Calculated properties

At the DFT (r2SCAN) level, LaPtAl$_2$Ge (space group I4mm, No. 107) shows a formation energy of -1.04 eV/atom.

According to r2SCAN+rVV10, CeBr$_3$ (space group Cmcm, No. 63) has a formation energy of -2.18 eV/atom. In experiments on CeBr3 (P63/m), the formation enthalpy is -891.4 kJ/mol (298 K).

At the DFT (r2SCAN) level, Pt$_4$Cu$_5$ (space group I4/mmm, No. 139) shows a formation energy of -0.14 eV/atom.

According to DFT (r2SCAN), CsLi$_2$F$_3$ (space group Cmcm, No. 63) has a formation energy of -3.02 eV/atom.

At the DFT (r2SCAN) level, Hf$_4$CoNi$_3$ (space group Pmm2, No. 25) shows a formation energy of -0.45 eV/atom.

According to DFT (r2SCAN), Sr$_3$CaCu (space group Pm$\bar{3}$m, No. 221) has a formation energy of 0.04 eV/atom.

At the DFT (r2SCAN) level, VCuAl$_2$ (space group P4/mmm, No. 123) shows a formation energy of -0.31 eV/atom.

At the DFT (r2SCAN) level, SrLa$_2$In$_9$ (space group P4/mmm, No. 123) shows a formation energy of -0.52 eV/atom.

According to DFT (r2SCAN), Nb4CrRu3 (space group P4/mmm) has a formation energy of -0.19 eV/atom.

At the r2SCAN+rVV10 level, C5H9NO2PbS (space group P21) shows a formation energy of -0.40 eV/atom.

According to DFT (r2SCAN), NbWMo$_2$ (space group Fm$\bar{3}$m, No. 225) has a formation energy of -0.11 eV/atom.

According to DFT (r2SCAN), MgAu4Zn3 (space group P4/mmm) has a formation energy of -0.32 eV/atom.

According to DFT (r2SCAN), LaPdPt$_2$Ga$_2$ (space group P$\bar{3}$m1, No. 164) has a formation energy of -1.00 eV/atom.

According to DFT (r2SCAN), CsCl-type NiAl has a formation energy of -0.68 eV/atom. Experimentally, it has a formation enthalpy of -121 kJ/mol.

According to DFT (r2SCAN), Cs$_3$(SeO$_4$)$_2$ (space group C2, No. 5) has a formation energy of -1.28 eV/atom.

At the DFT (r2SCAN) level, NiPtGa (space group C2/m, No. 12) shows a formation energy of -0.48 eV/atom.

According to DFT (r2SCAN), LaGa$_2$ (space group P6/mmm, No. 191) has a formation energy of -0.82 eV/atom. When LaGa2 (P6/mmm) is measured, the formation enthalpy is -208 kJ/mol (give or take 0.025, by direct synthesis calorimetry).

At the r2SCAN+rVV10 level, Er$_2$SiBr$_2$ (space group P$\bar{3}$m1, No. 164) shows a formation energy of -1.57 eV/atom.

According to DFT (r2SCAN), monoclinic PuEr2Ca3N6 (space group C2/m) has a formation energy of -1.54 eV/atom.

At the DFT (r2SCAN) level, RhPd$_2$In$_4$ (space group I4/mmm, No. 139) shows a formation energy of -0.47 eV/atom.

At the DFT (r2SCAN) level, Sr$_3$Sc$_2$Si$_3$O$_{12}$ (space group Ia$\bar{3}$d, No. 230) shows a formation energy of -3.41 eV/atom.

According to r2SCAN+U+rVV10, Ba$_2$NiBr$_6$ (space group P2$_1$/c, No. 14) has a formation energy of -1.91 eV/atom.

According to DFT (r2SCAN), TiCu$_2$ (space group P6/mmm, No. 191) has a formation energy of -0.11 eV/atom.

At the r2SCAN+rVV10 level, GdCl$_2$ (space group R3m, No. 160) shows a formation energy of -2.43 eV/atom.

According to DFT (r2SCAN), Sr(N$_3$)F (space group P2$_1$/m, No. 11) has a formation energy of -1.40 eV/atom.

According to DFT (r2SCAN), Th$_7$Pb (space group Fm$\bar{3}$m, No. 225) has a formation energy of -0.10 eV/atom.

According to DFT (r2SCAN), ZrFeNiSi$_2$ (space group I$\bar{4}$m2, No. 119) has a formation energy of -0.68 eV/atom.

According to r2SCAN+rVV10, C$_{15}$H$_{15}$BF$_4$N$_2$ (space group P2$_1$, No. 4) has a formation energy of -0.48 eV/atom.

According to r2SCAN+rVV10, Rb$_4$Ge(P$_2$S$_6$)$_2$ (space group C2/c, No. 15) has a formation energy of -0.81 eV/atom.

At the DFT (r2SCAN) level, ScIrIn$_5$ (space group P4/mmm, No. 123) shows a formation energy of -0.39 eV/atom.

At the DFT (r2SCAN) level, CsCl-type RuSi (space group Pm$\bar{3}$m, No. 221) shows a formation energy of -0.65 eV/atom. Experiment gives RuSi (phase not stated) a formation enthalpy of -84.098 kJ/mol.

According to DFT (r2SCAN), Ca$_2$MgCu$_3$ (space group R$\bar{3}$m, No. 166) has a formation energy of -0.02 eV/atom.